crystal & space group & case & theory & remark & result & expt. \\
\hline
HfSSe & P-6m2 & - & r²SCAN & doubtful: it includes the strain energy of another functional's geometry & E_form -1.4 eV/atom & - \\
Ge3Si & #187 & - & r²SCAN & without LO-TO splitting & highest Γ-point phonon frequency 407 cm-1 & - \\
YAl3O6 & #12 & biaxial ε∥ = -1.2%, (001) plane & PET-OMAD-S (machine-learned potential) & - & atomic volume 11 Å³/atom & - \\
Pb2HfZrO6 & P4/mmm & - & GGA-PBEsol & - & computed energy band gap 2.3 eV & - \\
SnReS2Se2 & #156 & biaxial ε∥ = +1.5%, (0001) plane & r²SCAN & - & N(E) within ~0.2 eV of EF 0.344 states/eV per atom & - \\
zinc-blende InP & F-43m & - & r²SCAN & - & atomic volume 26 Å³/atom & volume 25.03 Å³/atom (diffraction) \\
SnGeSTe & #160 & biaxial ε∥ = -2.4%, (0001) plane & GGA-PBEsol & - & E_strained − E_unstrained 8.719 meV/atom; average in-plane stress (tensile positive) -2.289 GPa & - \\
YGaSc2Al2N6 & #5 & 2 GPa & GGA-PBEsol & - & computed energy band gap 1.1 eV & - \\
WMo2 & #164 & biaxial ε∥ = +2.4%, (0001) plane & r²SCAN & - & minimum optical phonon frequency ω_min at the Γ point (imaginary modes negative) 166.8 cm-1 & - \\
BaAlSiH & #156 & - & GGA-PBEsol & - & atomic volume 20 Å³/atom & - \\
MgHgZn2O4 & #156 & sheared by +6.75% between the [0001] and [1-100] axes & GGA-PBE & - & average distance from each atom to its closest neighbor 2.015 Å; minimum first-shell distance around Zn 1.968 Å; maximum distance from Zn to its first-shell neighbors 2.043 Å & - \\
MoC & F-43m & on the lattice of TaC & GGA-PBE & without LO-TO splitting & highest Γ-point phonon frequency 478 cm-1 & - \\
BiSeCl & #62 & sheared by +3.38% between the [010] and [001] axes & GLLB-SC & - & orientationally averaged effective hole mass (harmonic average) 1.196 m0 & - \\
FeMnPtNi & #10 & - & GGA-PBE & not the ground state; doubtful & atomic volume 13 Å³/atom & - \\
LaAl2Ga2 & #164 & - & GGA-PBE & - & density ρ 4.762 g cm⁻³; average distance from each atom to its closest neighbor 2.700 Å; unit cell dimension a 4.318 Å; length of lattice vector c 7.175 Å; ⟨d⟩ from the Ga site to its 4 NNs 2.613 Å & - \\
HfSiO4 & #65 & - & HSE & - & computed energy band gap 3.5 eV & HfSiO4 (amorphous): band gap 6.0 eV \\
ZrMo3S8 & Pmm2 & +1.2% biaxial strain in the (010) plane & GFN1-xTB (tight binding) & doubtful: it relaxed to a cell whose proportions differ from the given one's by over 8% & E_strained − E_unstrained 2.873 meV/atom; average in-plane stress (tensile positive) 2.027 GPa & - \\
CuCdS2 & P-4m2 & - & GGA-PBEsol & - & N(E) within ~0.2 eV of EF 0.791 states/eV per atom; average electron speed at the Fermi level 2.953 10⁵ m/s & - \\
KRbY2Cd2As4 & #8 & biaxial ε∥ = +3%, (001) plane & GGA-PBE & - & computed energy band gap 0.6 eV & - \\
L11 NiCu & #166 & - & r²SCAN+rVV10 & - & average electron speed at the Fermi level 3.979 10⁵ m/s & - \\
FeCoNi2 & #25 & - & RPBE & - & atomic volume 11 Å³/atom & - \\
Y3Sc2AlN6 & P3m1 & - & PET-OMAD-S (machine-learned potential) & - & elastic modulus C44 124.0 GPa & - \\
PbHgS2 & R-3m & at 8 GPa & DFT-LDA & - & atomic volume 20 Å³/atom & - \\
K4CoZn3F12 & #65 & - & PBE+U & - & E_form -2.8 eV/atom & - \\